Ir2PtNi [I-4m2] was studied in HSE06, where its lowest zone-centre optic mode frequency (negative when imaginary) equals 141.6 1/cm. LiCd2GaSe4 [I-4, no. 82] was studied in PET-OMat-S (machine-learned potential), where its lowest zone-centre optic mode frequency (negative when imaginary) equals 50.30 1/cm. Within PBEsol, Ge5Si3 [Cm] (+2% biaxial strain in the (010) plane) is found to have a lowest zone-centre optic mode frequency (negative when imaginary) of 69.25 1/cm. Within PBEsol, ZrRh2Pd [P4/mmm, no. 123] is found to have a lowest zone-centre optic mode frequency (negative when imaginary) of 152.8 1/cm, a phonon-limited basal-plane resistivity at 300 K of 13.24 uOhm cm, a phonon-induced electrical resistivity in the c direction at 300 K of 13.42 uOhm cm, a λep of 0.322 and an electronic mean free path ℓ at 300 K of 6.999 nm. WTi2ZrC4 [R3m, no. 160] was studied in PBEsol, where its lowest zone-centre optic mode frequency (negative when imaginary) equals 102.2 1/cm, its phonon-limited basal-plane resistivity at 300 K equals 42.92 uOhm cm, its phonon-induced electrical resistivity in the c direction at 300 K equals 31.83 uOhm cm, its λep equals 0.763 and its electronic mean free path ℓ at 300 K equals 5.557 nm. ordered GaP0.8Sb0.2 [Imm2, no. 44] ((100) plane strained biaxially by +0.5%) was studied in r2SCAN, where its lowest zone-centre optic mode frequency (negative when imaginary) equals 62.80 1/cm. Within PBEsol, ZrVGe [P4/nmm, no. 129] is found to have a lowest zone-centre optic mode frequency (negative when imaginary) of 122.8 1/cm. D019 WCo3 [P63/mmc, no. 194] ((10-10) plane strained biaxially by +1.5%) was studied in r2SCAN, where its lowest zone-centre optic mode frequency (negative when imaginary) equals 89.89 1/cm. ordered In0.5Ga0.5Sb [R3m, no. 160] was studied in PBEsol, where its lowest zone-centre optic mode frequency (negative when imaginary) equals 28.52 1/cm, its isotropic average of the lattice thermal conductivity tensor at 300 K equals 8.745 W/(m K), its κL perpendicular to c at 300 K equals 9.518 W/(m K) and its lattice thermal conductivity (κxx + κyy + κzz)/3 at 300 K with one isotope per element equals 8.819 W/(m K). When In0.5Ga0.5Sb (alloy, F-43m) is measured, the thermal conductivity is 0.053 W/(cm K) (polycrystal, 300 K). Within r2SCAN+D3(BJ), Sb4S5 [P21, no. 4] is found to have a lowest zone-centre optic mode frequency (negative when imaginary) of 24.41 1/cm. Within r2SCAN, TiAgB [Cmcm, no. 63] ((100) plane strained biaxially by +2.4%) is found to have a lowest zone-centre optic mode frequency (negative when imaginary) of 135.8 1/cm. MgY3C [Pm-3m, no. 221] was studied in LDA, where its lowest zone-centre optic mode frequency (negative when imaginary) equals 99.05 1/cm. ScNbGa [P4/nmm, no. 129] was studied in HSE06, where its lowest zone-centre optic mode frequency (negative when imaginary) equals 114.2 1/cm. In5As2Sb3 [Imm2] (-4.5% biaxial strain in the (001) plane) was studied in r2SCAN, where its lowest zone-centre optic mode frequency (negative when imaginary) equals 30.75 1/cm. Within SOGGA11, Cs2HgPbSe4 [I-4] is found to have a lowest zone-centre optic mode frequency (negative when imaginary) of 25.87 1/cm. YAlO3 [Pnma] (-0.8% biaxial strain in the (001) plane) was studied in r2SCAN, where its lowest zone-centre optic mode frequency (negative when imaginary) equals 131.4 1/cm, its average high-frequency dielectric constant equals 3.852 and its direction-averaged n(0) equals 1.963. Experiment gives unstrained YAlO3 (orthorhombic distorted perovskite (Pbnm), Pnma) an electronic permittivity of 3.7 (single crystal, along c, 300 K, spectroscopic ellipsometry). Experiment gives unstrained YAlO3 (orthorhombic, Pnma) a refractive index of 1.938 (single crystal, at 589 nm, birefringent). GaAl2N3 [P-3m1] (+3.6% shear strain between [0001] and [1-100]) was studied in PBEsol, where its lowest zone-centre optic mode frequency (negative when imaginary) equals 152.0 1/cm, its isotropic average of the lattice thermal conductivity tensor at 300 K equals 18.66 W/(m K), its κL perpendicular to c at 300 K equals 20.30 W/(m K), its c-axis lattice thermal conductivity at 300 K equals 15.39 W/(m K) and its lattice thermal conductivity (κxx + κyy + κzz)/3 at 300 K with one isotope per element equals 18.78 W/(m K). RbIn2BiI6 [R3, no. 146] was studied in PET-MAD-S 1.6 (machine-learned potential), where its lowest zone-centre optic mode frequency (negative when imaginary) equals 22.11 1/cm. Within r2SCAN, Sn2PbSi [I-42d, no. 122] (ε_[110] = -2%, uniaxial) is found to have a lowest zone-centre optic mode frequency (negative when imaginary) of 33.69 1/cm. Ru2AgNi [P4mm, no. 99] was studied in PBEsol, where its lowest zone-centre optic mode frequency (negative when imaginary) equals 105.0 1/cm, its phonon-limited basal-plane resistivity at 300 K equals 12.74 uOhm cm, its phonon-induced electrical resistivity in the c direction at 300 K equals 21.73 uOhm cm, its λep equals 0.477 and its electronic mean free path ℓ at 300 K equals 5.814 nm. Within PBEsol, Ga5AlAs4Bi2 [P3m1] is found to have a lowest zone-centre optic mode frequency (negative when imaginary) of 22.12 1/cm, an isotropic average of the lattice thermal conductivity tensor at 300 K of 6.113 W/(m K), a κL perpendicular to c at 300 K of 8.018 W/(m K) and a lattice thermal conductivity (κxx + κyy + κzz)/3 at 300 K with one isotope per element of 6.159 W/(m K). Within PBEsol, ZnS [Pmmn, no. 59] is found to have a lowest zone-centre optic mode frequency (negative when imaginary) of 53.06 1/cm, an isotropic average of the lattice thermal conductivity tensor at 300 K of 8.147 W/(m K) and a lattice thermal conductivity (κxx + κyy + κzz)/3 at 300 K with one isotope per element of 8.338 W/(m K). As measured, ZnS (phase not stated) has a thermal conductivity of 27 W/(m K) (grade ZnS(m)). ZrV2S4Se2 [P-3m1, no. 164] ((0001) plane strained biaxially by -1.5%) was studied in rVV10, where its lowest zone-centre optic mode frequency (negative when imaginary) equals 27.10 1/cm. MgRuGa [Pmmm, no. 47] ((100) plane strained biaxially by +1.6%) was studied in MACE-MPA-0 (machine-learned potential), where its lowest zone-centre optic mode frequency (negative when imaginary) equals 137.3 1/cm.